Calculated properties

formula	space group	case	functional	atomic volume [Å^3/atom]	experimental value
N5 Ti2 V1 W2	#107	-	PET-OMat-S (machine-learned potential)	10	-
As2 Nb3 P2 Ta1	#25	-1.2% isotropic strain within the (001) plane	PBEsol	16	-
Ti2N2O	Cc	-3.6% biaxial strain in the (001) plane	PBE	10	-
Al5N3As2	I-4m2	-	revPBE	15	-
Ag1 Al3 Cu2	#10	-	r2SCAN	14	-
Al1 In2 N5 Sc2	#160	+0.8% isotropic strain within the (0001) plane	PET-OMat-S+D3(BJ) (machine-learned potential)	11	-
Ge2 Hf1 Si6 Ti2 Zr1	#5	-	PBEsol	15	-
Cu2 Ga1 O4 Sc1	#164	-	PBE	12	-
Ag6 Au1 Pd1	#123	-3% [001] uniaxial strain	EAM (force field)	17	-
anatase-type ZrO2	I41/amd	-3% biaxial strain in the (110) plane	LDA	14	unstrained ZrO2 (P21/c): volume 11.74 Å³/atom (diffraction)
IrNi3Ge2Si2	Pm	-	PBEsol	13	-
LiNbO3-type MnTiO3	-	-2.25% isotropic strain within the (0001) plane	PBEsol	10	unstrained MnTiO3 (R-3): volume 10.89 Å³/atom (diffraction)